orthorhombic ordered Ta₀.₅Nb₀.₅P (Imm2), (001) biaxial strain, ε = +1.6%
functional: PBE
calculated band gap: 0.00 eV

fcc iridium (Fm3̄m)
functional: LDA
remark: doubtful
mean distance to the nearest neighbour: 2.689 Å
mean distance from the Ir site to its 12 nearest neighbours: 2.689 Å

ZnSiP2 (P4/mmm)
functional: MACE-MPA-0 (machine-learned potential)
formation energy: 0.43 eV per atom
experiment: ZnSiP2 (I-42d): formation enthalpy = -123.9 kJ/mol

monoclinic WV₃O₈ (C2/m)
functional: PBEsol
formation energy: -2.35 eV per atom

CsCl-type tin telluride
functional: PBEsol
volume: 27.6 Å³ per atom
experiment: SnTe (Fm-3m): volume = 31.55 Å³/atom (diffraction)

Ni3GeSi2 (Pmm2), +2% biaxial strain in the (001) plane
functional: MACE-MPA-0 (machine-learned potential)
volume: 12.4 Å³ per atom

rhombohedral cadmium zirconate (R3c)
functional: r²SCAN
calculated smallest direct gap: 3.207 eV

monoclinic ordered CdS₀.₂₅Se₀.₇₅ (Cm)
functional: PBEsol
lattice constant a: 15.74 Å
lattice constant b: 4.264 Å
lattice constant c: 7.380 Å
density: 5.453 g/cm³
mean distance to the nearest neighbour: 2.584 Å
β of the conventional cell: 117.9 °

monoclinic AlB₇N₈ (Cm), under 2 GPa
functional: r2SCAN+rVV10
calculated band gap: 2.20 eV

NbTiAlC (P3m1)
functional: LAK
remark: doubtful: it includes the strain energy of another functional's geometry
energy relative to the P-3m1 order: -11.10 meV/atom

monoclinic Ga₅AlN₆ (Cm), (001) biaxial strain, ε = -1.2%
functional: HSE06@PBE
calculated band gap: 3.66 eV

cubic Pb₂TiSnO₆ (Fm3̄m)
functional: PBE
calculated smallest direct gap: 2.557 eV

ScSbSeTe₂, 2D sheet, uniaxially strained by +1% along a shortest lattice vector, transverse dimensions unchanged
functional: HSE06
calculated smallest direct gap: 1.318 eV

orthorhombic Pb₂BiNbO₆ (Amm2)
functional: SevenNet-0+D3(BJ) (machine-learned potential)
formation energy: -1.68 eV per atom

tetragonal tin disulfide (I4̄2d), strained +3.6% in shear between [001] and [110]
functional: LDA
mean electron effective mass: 0.21 electron masses

rhombohedral ordered IrGe₀.₂₅Si₀.₇₅ (R3)
functional: PET-OMat-S (machine-learned potential)
bulk modulus: 227 GPa

B2 PdAl (Pm-3m)
functional: PBEsol
remark: without LO-TO splitting
highest zone-center phonon frequency: 239 cm⁻¹

trigonal LaY₂TiO₆ (P3m1)
functional: PBE
net magnetic moment: 0.10 μB per atom

diamond-cubic germanium (Fd3̄m)
functional: r²SCAN
volume: 22.9 Å³ per atom
experiment: volume = 22.63 Å³/atom (diffraction)

monoclinic WRu₃O₈ (P2/m), (001) biaxial strain, ε = +3%
functional: r²SCAN
volume: 10.9 Å³ per atom

CaF2 (P42/mnm), +2.4% biaxial strain in the (001) plane
functional: r²SCAN
volume: 16.5 Å³ per atom
experiment: unstrained CaF2 (Fm-3m): volume = 13.50 Å³/atom (100 K, diffraction)

Zr₂AlC MAX phase (P6₃/mmc)
functional: PBEsol
formation energy: -0.71 eV per atom

rutile molybdenum dioxide (P4₂/mnm)
functional: LDA
net magnetic moment: 0.21 μB per atom

tetragonal SrPbHf₂O₆ (P4₂/mcm)
functional: LDA
formation energy: -3.44 eV per atom

trigonal lutetium scandate (P3m1)
functional: SevenNet-0 (machine-learned potential)
volume: 12.0 Å³ per atom

Na2Bi2Fe2O7 (P-3m1)
functional: PBE+U
net magnetic moment: 0.00 μB per atom

tetragonal NaAlSi (P4/nmm)
functional: PBEsol
lowest optical phonon at the zone centre (negative if imaginary): 108.3 cm⁻¹

rhombohedral Ti₅Nb₂C₃N₄ (R3m), under 16 GPa
functional: PBE
change in volume: -5.130 %

elpasolite Cs2NaLaCl6 (Fm-3m)
functional: CHGNet 0.3.0+D3(BJ) (machine-learned potential)
volume: 33.1 Å³ per atom

tetragonal GeHgSTe (P4/mmm)
functional: r2SCAN+SOC
volume: 24.4 Å³ per atom

TaAl2 (Fm-3m), on the lattice of MoAl2
functional: PBE
remark: doubtful
density of states within about 0.2 eV of the Fermi level: 0.992 states/eV per atom

monoclinic HfPtSe₂Te₂ (P2/m)
functional: r²SCAN
lattice constant a: 6.447 Å
lattice constant b: 3.863 Å
lattice constant c: 6.503 Å
density: 8.067 g/cm³
mean distance to the nearest neighbour: 2.642 Å
β of the conventional cell: 90.57 °